TaVSe5 (#6) | PET-MAD-S 1.6 (machine-learned potential) | atomic volume: 31.2 A^3/atom
AuPbO2 (#194), under uniaxial strain of +0.8% in the [0001] direction | GGA-PBE | lattice parameter a: 3.741 Å | c lattice constant: 12.54 Å | D_calc: 9.531 g/cm^3 | mean nearest-neighbour distance: 2.111 Å | smallest first-neighbour distance of oxygen: 2.001 Å | distance from O to its farthest first-shell neighbor: 2.001 Å
Co7Pd3 (#156), under uniaxial strain of -0.5% in the [1-100] direction | MEAM (force field) | atomic volume: 12.3 A^3/atom
CdSb (cadmium antimonide) (#61) | r²SCAN | atomic volume: 29.4 A^3/atom [measured: volume = 28.46 Å³/atom (diffraction)]